Calculated properties

When WZn12 (space group Im-3) is calculated with DFT-PBEsol, the electronic DOS in a window of about ±0.4 eV centered on the Fermi energy is 0.293 states/eV per atom.

We ran DFT-HSE06 on dolomite CaMgC₂O₆ (remark: doubtful) and found that its harmonic average of the effective mass of holes over crystal directions is 3.877 m₀.

When Mg₆Ni₂Ag (space group P3̄m1) is calculated with DFT-r2SCAN, the cell volume per atom is 17.1 Å3/atom.

We ran DFT-HSE06 on W6AgSe8 (space group R-3) and found that its cell volume per atom is 21.0 Å3/atom.

We ran MVS on SnPb₂O₄ (space group Pmc2₁) and found that its calculated direct band gap is 0.935 eV.

When KTlZn₂Bi₂ (space group P3̄m1) is calculated with SevenNet-l3i5 (machine-learned potential), the G_VRH is 7.31 GPa, the polycrystalline Young's modulus (Hill) is 19.28 GPa, the second-order elastic constant C11 is 39.22 GPa, the second-order elastic constant C12 is 23.44 GPa, the second-order elastic constant C13 is 8.70 GPa and the second-order elastic constant C33 is 18.62 GPa.

When Hf₄ZrS₆Se₄ (space group P3m1) (at a pressure of 0.5 GPa) is calculated with HLE16, the harmonic average of the effective mass of holes over crystal directions is 0.411 m₀.

We ran r2SCAN+D3(BJ) on C4H4N8 (space group P21/c) and found that its cell volume per atom is 10.2 Å3/atom. As measured, it has a volume of 10.52 Å³/atom (293 K, diffraction).